PBEsol run on NiSi2 (#225), uniaxially strained by +1.2% along [001] finished: V/N = 13.1 A^3/atom [observed: unstrained NiSi2 (Fm-3m): volume = 13.17 Å³/atom (diffraction)]
PBE run on Mo10Ge3Si3 (Fmm2), -3.6% uniaxial strain along [100] finished: V/N = 14.6 A^3/atom
PET-OMat-S (machine-learned potential) run on Cu2HgSiSe4 (I-4), at 2 GPa finished: V/N = 22.6 A^3/atom
PET-OMat-S (machine-learned potential) run on CeH3O3 (#176) finished: V/N = 10.2 A^3/atom
r2SCAN run on Y2GeSiO7 (#8), uniaxially strained by +1.5% along [001] finished: V/N = 13.6 A^3/atom
PBE+U run on VCrO3F2 (#63) finished: V/N = 14.7 A^3/atom
PET-MAD-S 1.6 (machine-learned potential) run on HfTiSiN (#160) finished: V/N = 13.8 A^3/atom
PBEsol run on ScP2S4I (P4/mmm), at 1.5 GPa finished: V/N = 23.4 A^3/atom
PET-OMat-S (machine-learned potential) run on TiVO4 (Cmmm), +3% uniaxial strain along [001] finished: V/N = 10.6 A^3/atom
PBE+U run on Al2EuBa4Si7 (#12) finished: V/N = 27.2 A^3/atom
r²SCAN+rVV10 run on Pb2AlTaO6 (Fm-3m) finished: V/N = 12.0 A^3/atom
MACE-MPA-0 (machine-learned potential) run on CuLu2S4 (#139) finished: V/N = 19.7 A^3/atom
PBE run on GaCuSSe (#9), +1.2% equibiaxial strain in (100) finished: V/N = 21.4 A^3/atom
LDA run on ZrNbSr2O6 (#123) finished: V/N = 13.3 A^3/atom
WC run on cubic LaAlO3 (Pm-3m) finished: V/N = 10.8 A^3/atom [observed: volume = 11.11 Å³/atom (diffraction)]
MACE-MPA-0 (machine-learned potential) run on AlSc3YN5 (#160) finished: V/N = 11.5 A^3/atom
SevenNet-0 (machine-learned potential) run on Zr2CN (#123), 8 GPa finished: V/N = 12.4 A^3/atom
PBEsol run on AlGaIn4N6 (#8), uniaxially strained by -1% along [001] finished: V/N = 13.8 A^3/atom
PET-OMat-S (machine-learned potential) run on MoNb7N8 (P2/m) finished: V/N = 11.0 A^3/atom
PET-OMAD-S (machine-learned potential) run on ordered YSc0.5In0.5N2 (#8), +2% equibiaxial strain in (001) finished: V/N = 13.4 A^3/atom
PBE run on Co2Ir (#12) finished: V/N = 12.3 A^3/atom
rev-vdW-DF2 run on Pt6GeSi2 (#174) finished: V/N = 15.2 A^3/atom
PBEsol run on η2-CuAl (#12), initially C2/m finished: V/N = 13.6 A^3/atom [observed: volume = 14.03 Å³/atom (diffraction)]
PET-OMat-S+D3(BJ) (machine-learned potential) run on Cd3HgTe4 (P-43m), +2% biaxial strain in the (001) plane finished: V/N = 35.2 A^3/atom
CHGNet 0.3.0 (machine-learned potential) run on HfWO5 (I4mm) finished: V/N = 19.5 A^3/atom
PET-OMAD-S (machine-learned potential) run on WS2 (P42/mnm) finished: V/N = 18.0 A^3/atom [observed: WS2 (R3m): volume = 17.74 Å³/atom (diffraction)]
PBE run on Nb2SnNiO8 (#12), +0.5% equibiaxial strain in (001) finished: V/N = 14.1 A^3/atom
LAK run on CoIrRuTa (#47) finished: V/N = 14.3 A^3/atom
PBE run on AlZr2N MAX phase, -2% equibiaxial strain in (0001) finished: V/N = 16.1 A^3/atom
PET-OMat-S (machine-learned potential) run on ordered Mg0.5Zn0.25Cd0.25O (#115), uniaxially strained by +1% along [110] finished: V/N = 13.4 A^3/atom
PBE run on Al2ScInO6 (#14) finished: V/N = 11.3 A^3/atom
PBE run on ordered PdNiSi0.5Ge1.5 (#6), +2.4% equibiaxial strain in (001) finished: V/N = 15.1 A^3/atom